{"formula": "2H-zinc(II) sulfide", "case": "-0.5% uniaxial deformation along [0001]", "xc": "GGA-PBEsol", "bulk modulus [GPa]": 81, "experimental value": "unstrained ZnS (P63mc): bulk modulus = 76 GPa (single crystal)"}
{"formula": "ordered BaMg2Sb1.5As0.5", "sg": "Cm", "xc": "GGA-PBEsol", "bulk modulus [GPa]": 41}
{"formula": "Ca1 Ni2 Si2", "sg": "I4/mmm", "xc": "GGA-PBEsol", "bulk modulus [GPa]": 115}
{"formula": "2H-elemental silicon", "xc": "PET-OMAD-S (machine-learned potential)", "bulk modulus [GPa]": 85, "experimental value": "Si (Fd-3m): bulk modulus = 100 GPa (single crystal, 298 K, from single-crystal elastic constants)"}
{"formula": "ordered Mg0.5Zn0.5O", "sg": "P-6m2", "case": "-2% uniaxial deformation along [1-100]", "xc": "GGA-PBEsol", "bulk modulus [GPa]": 145}
{"formula": "L12 LiAl3", "xc": "r2SCAN meta-GGA", "bulk modulus [GPa]": 70}
{"formula": "K8SeS3", "sg": "Pm-3m", "xc": "PET-OMAD-S (machine-learned potential)", "bulk modulus [GPa]": 19}
{"formula": "Al2 N4 Sc1 Y1", "sg": "R-3m", "xc": "GGA-PBEsol", "bulk modulus [GPa]": 214}
{"formula": "Mo3 N4 Zr1", "sg": "P-6m2", "xc": "r2SCAN meta-GGA", "bulk modulus [GPa]": 323}
{"formula": "cubic zirconium(III) nitride", "xc": "GGA-PBEsol", "bulk modulus [GPa]": 270, "experimental value": "bulk modulus = 248 GPa"}
{"formula": "aluminium antimonide", "case": "[001]–[110] shear strain: +5.4%", "xc": "GGA-PBEsol", "bulk modulus [GPa]": 53, "experimental value": "unstrained AlSb (F-43m): bulk modulus = 59 GPa (polycrystal, 298 K)"}
{"formula": "yttrium(III) phosphide", "sg": "Fm-3m", "xc": "PET-OMAD-S (machine-learned potential)", "bulk modulus [GPa]": 93}
{"formula": "galena (lead sulphide)", "xc": "PET-OMAD-S (machine-learned potential)", "bulk modulus [GPa]": 53, "experimental value": "bulk modulus = 52.88 GPa (galena, 298 K)"}
{"formula": "Ta1 Ti1 W2", "sg": "P4/mmm", "xc": "EAM (force field)", "bulk modulus [GPa]": 219}
{"formula": "monoclinic zirconium oxide", "case": "under 12 GPa pressure", "xc": "GGA-PBEsol", "bulk modulus [GPa]": 190, "experimental value": "ZrO2 (ZrO2 type, 7-coordinated, P21/c) at ambient pressure: bulk modulus = 210 GPa"}
{"formula": "Li2RhGa", "sg": "F-43m", "xc": "PET-OMAD-S (machine-learned potential)", "bulk modulus [GPa]": 89}
{"formula": "CsK3H4", "sg": "Pm-3m", "xc": "PET-OMAD-S (machine-learned potential)", "bulk modulus [GPa]": 8}
{"formula": "ordered Ga0.5Al0.5Sb", "sg": "P-4m2", "xc": "GGA-PBEsol", "bulk modulus [GPa]": 53}
{"formula": "MoPt2-type VPt2", "xc": "GGA-PBEsol", "bulk modulus [GPa]": 282}
{"formula": "Ag1 Al2 Cu1", "sg": "R3m", "xc": "GGA-PBEsol", "bulk modulus [GPa]": 110}
{"formula": "zinc-blende InP", "sg": "F-43m", "case": "+1.5% uniaxial strain along [001]", "xc": "GGA-PBEsol", "bulk modulus [GPa]": 66, "experimental value": "unstrained InP (F-43m): bulk modulus = 71 GPa (from measured elastic constants)"}
{"formula": "SrGaSiH", "sg": "P3m1", "xc": "GGA-PBEsol", "bulk modulus [GPa]": 56}
{"formula": "alpha-molybdenum diboride", "case": "using the NbB2 cell parameters", "xc": "PET-MAD-S 1.6 (machine-learned potential)", "bulk modulus [GPa]": 161, "experimental value": "MoB2 (P6/mmm): bulk modulus = 317 GPa (powder, synchrotron XRD in a diamond anvil cell to 32.1 GPa)"}
{"formula": "MnP-type palladium monosilicide", "xc": "PET-OMAD-S (machine-learned potential)", "bulk modulus [GPa]": 158}